Computed values

Q: What does LDA give for Nb2HfC3 (space group C2/m, no. 12) (C2/m atomic arrangement with 39% mixed pairs)?
A: The density of electronic states g(E) within roughly 0.4 eV on either side of the Fermi level is 0.314 states/eV per atom.

Q: What does HSE06@PBE give for monoclinic HfO2 (ε_[010] = +2%, uniaxial)?
A: The calculated direct band gap is 5.922 eV.
In the lab, unstrained HfO2 (monoclinic, P21/c) shows a smallest direct gap of 5.61 eV (powder, 300 K, diffuse reflectance).

Task: estimate the PBEsol result for AlAgKF5 (space group Pmmm, no. 47) (strained +3.38% in shear between [001] and [100]).
Answer: CBM effective mass 0.65 m₀

Q: What does PBEsol give for Pt2ThSi2 (space group I4/mmm, no. 139) (remark: without LO-TO splitting)?
A: The highest phonon wavenumber at q = 0 (without LO–TO splitting) is 428 cm-1.

Q: What does PBEsol give for La2ScFeO6 (space group P4/mmm) (on the lattice of La2ScAlO6)?
A: The magnetic moment is 0.23 μ_B/atom.

Task: estimate the PET-OMat-S (machine-learned potential) result for Ga2In2NAs3 (space group R3m, no. 160).
Answer: C44 18.92 GPa, Hill-averaged Poisson ratio 0.308, empirical Vickers hardness estimate 4.101 GPa, aggregate compressional wave velocity V_P 4.228 km/s, speed of sound (shear waves, polycrystal) 2.229 km/s and elastic-constant Debye temperature T_D 260.6 K

Q: What does PET-OMAD-S (machine-learned potential) give for Ni2IrGeSi2 (space group Pmm2, no. 25) (at a pressure of 4 GPa)?
A: The cell volume per atom is 12.3 Å³/atom.

Task: estimate the GFN1-xTB (tight binding) result for Ti (space group Fm-3m).
Answer: cell volume per atom 18.4 Å³/atom
Measurements on Ti (P63/mmc) find a volume of 17.66 Å³/atom (diffraction).

Task: estimate the PET-OMAD-S+D3(BJ) (machine-learned potential) result for MoSeTe (space group P-3m1) (remark: without LO-TO splitting).
Answer: highest phonon wavenumber at q = 0 (without LO–TO splitting) 325 cm-1

Q: What does r²SCAN give for PdMo2Ru (space group P4/mmm, no. 123)?
A: The density of electronic states g(E) within roughly 0.4 eV on either side of the Fermi level is 0.950 states/eV per atom.

Task: estimate the PBE result for cubic ZrBaO3 (space group Pm-3m, no. 221) (initially R3m).
Answer: bulk modulus 149 GPa

Task: estimate the PBEsol result for a two-dimensional structure of SbVN2Cl2 (isotropic in-plane strain of -1.6%) (remark: doubtful).
Answer: avg. in-plane σ_2D (tension > 0) -1.969 N/m

Q: What does non-SCC DFTB (tight binding) give for SiO2 (space group P6422) (+2.4% uniaxial strain along [1-100])?
A: The cell volume per atom is 13.1 Å³/atom.
When unstrained SiO2 (P6222) is measured, the volume is 13.23 Å³/atom (diffraction).

Task: estimate the PET-MAD-S 1.6 (machine-learned potential) result for Ni3CoSi8 (space group Pmmm, no. 47) ((001) plane strained biaxially by +1%) (remark: without LO-TO splitting).
Answer: highest phonon wavenumber at q = 0 (without LO–TO splitting) 404 cm-1

Task: estimate the PBE+D3(BJ) result for CdTeMoO6 (space group P-42_1m, no. 113) ((001) plane strained biaxially by -1%).
Answer: a-axis lattice constant 5.245 Å, c 9.154 Å, density ρ 5.696 g cm⁻³, average nearest-neighbor distance ⟨d_NN⟩ 1.874 Å, shortest Mo–neighbor distance in the first coordination shell 1.725 Å and maximum first-shell Mo–neighbour separation r_max 1.861 Å
In the lab, unstrained CdTeMoO6 (tetragonal, P-421m) shows a = 5.284 Å and a density of 5.682 g/cm³ (X-ray density).

Task: estimate the LDA result for AlGaNP (space group R3m, no. 160).
Answer: frequency of the lowest Γ-point optical mode (negative values denote imaginary frequencies) 119.6 cm-1

Task: estimate the LDA result for PdNi3Sn4 (space group Pm) (+2% biaxial strain in the (100) plane).
Answer: density of electronic states g(E) within roughly 0.2 eV on either side of the Fermi level 0.304 states/eV per atom and average in-plane stress (tensile positive) 1.519 GPa

Q: What does WC give for PbNbO3 (space group Pm-3m)?
A: The density of electronic states g(E) within roughly 0.2 eV on either side of the Fermi level is 0.398 states/eV per atom.

Q: What does r²SCAN give for MoWO6 (space group P4/nmm, no. 129)?
A: The a-axis lattice constant is 5.293 Å, the c is 8.040 Å, the density ρ is 5.540 g cm⁻³, the average nearest-neighbor distance ⟨d_NN⟩ is 1.810 Å, the shortest Mo–neighbor distance in the first coordination shell is 1.718 Å and the maximum first-shell Mo–neighbour separation r_max is 1.891 Å.

Q: What does PET-MAD-S 1.6 (machine-learned potential) give for Zn4S3Te (space group Cm)?
A: The frequency of the lowest Γ-point optical mode (negative values denote imaginary frequencies) is 56.02 cm-1.

Task: estimate the PBEsol result for Mg5S2Se2Te (space group Imm2, no. 44) (remark: doubtful).
Answer: hole eff. mass (directional harmonic avg.) 0.535 m₀

Task: estimate the PET-OMat-S+D3(BJ) (machine-learned potential) result for Cs2SnBrClI4 (space group I4mm).
Answer: cell volume per atom 41.2 Å³/atom

Q: What does PBE give for Pb3Sn2SeTe4 (space group Cm, no. 8)?
A: The calculated VBM–CBM gap is 0.21 eV.

Q: What does PBEsol give for MgCdSSe (space group P3m1, no. 156) ((11-20) plane strained biaxially by +0.5%)?
A: The hole eff. mass (directional harmonic avg.) is 0.403 m₀, the energy difference ΔE with respect to the unstrained lattice is 0.274 meV/atom and the average in-plane stress (tensile positive) is 0.363 GPa.